First-principles data

perovskite LaLuO3, [100] axis strained uniaxially by +1%; HSEsol; theoretical E_g^dir: 6.236 eV; vs measured: unstrained LaLuO3 (perovskite, Pnma): optical gap = 5.6 eV
NiPt3Au4 (space group R-3m); LDA (remark: doubtful: it includes the strain energy of another functional's geometry); formation energy per atom: 0.1 eV per atom
Na3AuO (space group Pm-3m); PBEsol; compression modulus: 35 GPa
AlNaS2 (space group C2/c); HSE06; min. optical phonon freq. at Γ (imag. as negative): 73.57 cm-1
Ga3N2Sb (space group Cmc2_1); HSE06; min. optical phonon freq. at Γ (imag. as negative): 87.39 cm-1
La3O2S (space group P-3m1); PBEsol; compression modulus: 117 GPa
ZnTl2SnP4 (space group I-42m); PBEsol; C44: 43.62 GPa; highest zone-center phonon frequency of the computed cell: 327.2 cm-1; ν_H: 0.282; longitudinal wave velocity of the polycrystalline aggregate: 4.187 km s⁻¹; isotropic aggregate V_S: 2.308 km s⁻¹; Debye temperature from elastic wave velocities: 263.4 K
ordered Mg0.5Hg0.5Se (space group I-42d), [001] axis strained uniaxially by +1%; HSE06 (remark: without LO-TO splitting); top zone-centre optical mode: 286 cm-1
CuMgSc2 (space group P4/mmm); HSE03+SOC; theoretical band gap: 0.0 eV
AlTi2 (space group I4/mmm); BEEF-vdW; basal-plane ρλ: 11.16 10⁻¹⁶ Ω m²; ρ_0 × λ (∥ c): 87.69 10⁻¹⁶ Ω m²
AuCuRb2Se2 (space group C2/m), constrained to the Rb2AuCuTe2 lattice; SOGGA11 (remark: without LO-TO splitting); top zone-centre optical mode: 282 cm-1
Li5PTe (space group P4/mmm); r²SCAN; hole effective mass (harmonic mean over directions): 0.515 m0
Ag2AuF6Na3 (space group C2/m), (001) in-plane biaxial strain of +0.8%; PBEsol; volume per atom: 15 Å³ per atom
β-As2Te3 (space group R-3m), (0001) in-plane biaxial strain of -0.8%; PET-OMAD-S+D3(BJ) (machine-learned potential); volume per atom: 25 Å³ per atom; vs measured: unstrained As2Te3 (C2/m): volume = 28.45 Å³/atom (diffraction)
Ba3Fe2PbSe9 (space group P-3m1); PBEsol+SOC; D(E) averaged from about 0.4 eV below to about 0.4 eV above E_F: 0.783 states/eV per atom; largest single-site spin moment (m_max): 2.491 Bohr magnetons; maximum absolute local orbital moment: 0.109 Bohr magnetons
Ga2Li2S2SeTe (space group C2); PET-OMAD-S+D3(BJ) (machine-learned potential); compression modulus: 42 GPa
GaInO4Zn (space group R3m); DD-r2SCANH; theoretical band gap: 4.0 eV; vs measured: GaInO4Zn (R-3m): band gap = 3.5 eV (single crystal)
TiCu2Al (space group Fm-3m), -1% biaxial strain in the (110) plane; HSE06; theoretical band gap: 0.0 eV
BiBr6MgRb (space group P312); HSE06; min. optical phonon freq. at Γ (imag. as negative): 27.96 cm-1
MoTaW8 (space group P-1); r²SCAN (remark: without LO-TO splitting); top zone-centre optical mode: 256 cm-1
ordered Sn0.25Si0.75 (space group Cmcm), (001) in-plane biaxial strain of -3%; PBEsol; volume per atom: 22 Å³ per atom
GeO (space group Imm2), 1 GPa; LDA (remark: without LO-TO splitting); top zone-centre optical mode: 593 cm-1
Al2Cu3O6Y (space group C2/m); optPBE-vdW; volume per atom: 12 Å³ per atom
AgTeF6 (space group Fm-3m), +0.8% biaxial strain in the (111) plane; r²SCAN; volume per atom: 20 Å³ per atom
ISbTe (space group P3m1); vdW-DF3-opt1; formation energy per atom: -0.4 eV per atom; vs measured: ISbTe (C2/m): formation enthalpy = -55.9 kJ/mol (at 298 K, by electromotive force measurements)
IrAlO4 (space group Cmmm); SevenNet-l3i5 (machine-learned potential); Voigt–Reuss–Hill shear modulus: 95.38 GPa; polycrystalline Young's modulus (Hill): 249.8 GPa; ν_H: 0.310; longitudinal wave velocity of the polycrystalline aggregate: 6.700 km s⁻¹; isotropic aggregate V_S: 3.518 km s⁻¹; Debye temperature from elastic wave velocities: 540.7 K
GeLaNPt (space group P4/nmm); PBEsol; mass density: 10.15 g cm⁻³; average nearest-neighbour interatomic distance: 2.141 Å; unit-cell parameter a: 3.954 Å; c-axis lattice parameter: 8.803 Å; average distance from the Pt site to its 4 nearest neighbors: 2.479 Å
MgTe (space group R3m), (0001) in-plane biaxial strain of -1%; MS2; theoretical band gap: 3.1 eV; vs measured: unstrained MgTe (phase not stated): band gap = 3.5 eV (approximate value)
C4CrHfSi2 (space group P3m1), constrained to the HfMoSi2C4 lattice; r²SCAN; average nearest-neighbour interatomic distance: 1.955 Å; average distance from the Cr site to its 4 nearest neighbors: 1.982 Å
Fe6SnSi (space group P4/mmm); PET-OMat-S (machine-learned potential); formation energy per atom: -0.1 eV per atom
Ga3Al2As3P2 (space group Cm), +0.75% shear strain between [001] and [010]; MACE-MPA-0 (machine-learned potential); energy relative to the unstrained structure: 0.205 meV per atom; τ: 0.392 GPa
Mo3S7SnTe (space group P3m1), [1-100] axis strained uniaxially by +0.5%; r2SCAN+D3(BJ); average transverse strain: -0.098 %